With r²SCAN, we obtain for KPt2ScS6 (space group C2/m, no. 12) a bulk modulus of 29 GPa.

Calculations on CrVF6 (space group R-3, no. 148) with r²SCAN yield a bulk modulus of 40 GPa.

With r²SCAN, we obtain for VMoSi4 (space group P4/mmm, no. 123) a bulk modulus of 203 GPa.

In the lab, Al4SiC4 (P63mc) shows a bulk modulus of 182 GPa (powder, 295 K, energy-dispersive synchrotron X-ray diffraction to 6 GPa). Calculations on hexagonal Al4SiC4 with GGA-PBE yield a bulk modulus of 153 GPa.

With r²SCAN, we obtain for EuCu2Sb2 (space group P4/nmm, no. 129) a bulk modulus of 70 GPa.

With r²SCAN, we obtain for Mg4GeSi (space group P4/mmm) a bulk modulus of 57 GPa.

With r²SCAN, we obtain for Mg6Sn2Si (space group Immm, no. 71) a bulk modulus of 50 GPa.

Calculations on CuAuIn2Te4 (space group P-42_1m, no. 113) with r2SCAN+rVV10 yield a bulk modulus of 35 GPa.

With r²SCAN, we obtain for ScNbN2 (space group P63/mmc) a bulk modulus of 279 GPa.

With r2SCAN+rVV10, we obtain for CsAg2I3 (space group Cmcm, no. 63) a bulk modulus of 14 GPa.

Calculations on Ti3FeOs4 (space group Im-3m, no. 229) with r²SCAN yield a bulk modulus of 265 GPa.

With GGA-PBE, we obtain for Nb3W (space group Pm-3n) a bulk modulus of 195 GPa.

Experiment gives ZrSiTe (P4/nmm) a bulk modulus of 40.9 GPa (single crystal, high-pressure single-crystal X-ray diffraction). With r²SCAN, we obtain for zirconium silicon telluride (space group P4/nmm, no. 129) a bulk modulus of 40 GPa.

With r²SCAN, we obtain for Pd4BiSb12 (space group P1, no. 1) a bulk modulus of 69 GPa.

With r²SCAN, we obtain for Co2CrTe4 (space group C2/m, no. 12) a bulk modulus of 64 GPa.

With r²SCAN, we obtain for Gd2Rh4CdPb (space group P4/mmm) a bulk modulus of 133 GPa.